Computed values

HSE06+D3 predicts that Cu2TeI6 (R-3) has a cell volume per atom of 36.8 Å³/atom.
r²SCAN+SOC predicts that orthorhombic LaMoN₃ (Pmc2₁) has an electron effective mass of 0.87 m₀.
r2SCAN predicts that orthorhombic Ga₃AlSb₂As₂ (Fmm2) has a calculated density of 5.061 g/cm^3, an average nearest-neighbour interatomic distance of 2.528 Å, a length of lattice vector a of 8.356 Å, a b lattice parameter of 8.356 Å, a lattice constant c of 11.83 Å and an average of the 4 shortest interatomic distances from the Sb site of 2.621 Å.
r2SCAN gives orthorhombic ZnAlGaO₄ (Imma) an average nearest-neighbor distance around Al (CN = 6) of 1.923 Å.
PBEsol gives EuAgSeF (P4/nmm) (+1% uniaxial strain along [110]) a length of lattice vector a of 4.079 Å, a lattice constant c of 9.060 Å, a calculated density of 7.882 g/cm^3, an average nearest-neighbour interatomic distance of 2.620 Å, a shortest Se nearest-neighbour distance of 2.756 Å and a longest Se bond length in the first coordination shell of 2.756 Å. Experimentally, unstrained EuAgSeF (P4/nmm) has a = 4.154 Å (powder, Rietveld refinement).
MACE-MPA-0+D3(BJ) (machine-learned potential) gives rhombohedral Mg₂Cd₅Te₇ (R3m) a ΔH_f of -0.48 eV/atom.
PBEsol predicts that monoclinic In₂PbI₄ (C2/m) has a cell volume per atom of 44.0 Å³/atom.
PET-OMat-S (machine-learned potential) predicts that Ti2VRh (P4/mmm) has an elastic constant C44 of 73.98 GPa, a Poisson's ratio (Voigt–Reuss–Hill average) of 0.337, a longitudinal acoustic velocity (polycrystalline average) of 5.824 km s⁻¹, a v_t (polycrystal) of 2.890 km s⁻¹ and a Θ_D (elastic) of 392.2 K.
r2SCAN gives Rb3BAs2 (C2/c) (at 3 GPa) a lowest Γ-point phonon frequency excluding acoustic modes (imaginary reported as negative) of 47.10 cm-1.
PBEsol gives monoclinic Ca₂SnGeS₄ (P2/m) (remark: without LO-TO splitting) a maximum zone-center phonon frequency (no LO-TO splitting) of 261 cm-1.
SevenNet-l3i5 (machine-learned potential) predicts that orthorhombic Al₃NbO₇ (Cmcm) has a ΔH_f of -2.58 eV/atom.
optB88-vdW gives tetragonal V₃Mo₅ (P4/mmm) (8 GPa) (remark: doubtful: the average over energy may be far from the value at the Fermi level itself, and can even change the other way) a DOS near E_F (about ±0.2 eV) of 0.556 states/eV per atom.
HSE06 predicts that MnTe (P42/mnm) (remark: not the ground state) has a cell volume per atom of 34.6 Å³/atom. Experimentally, MnTe (P63/mmc) has a volume of 24.89 Å³/atom (diffraction).
PET-OMat-S (machine-learned potential) predicts that trigonal B₃P₂Sb (P3m1) has a cell volume per atom of 13.9 Å³/atom.
r2SCAN gives Ba2YK5S6 (C2/m) a bulk modulus K of 18 GPa.
r2SCAN predicts that elpasolite K₂LiAlH₆ (under biaxial strain of +1.6% in the (001) plane, other dimensions fixed) has a lowest Γ-point phonon frequency excluding acoustic modes (imaginary reported as negative) of 146.1 cm-1, a mean high-frequency relative permittivity of 3.235, a polarization-averaged long-wavelength refractive index of 1.798 and a birefringence (n_e − n_o) of -0.007.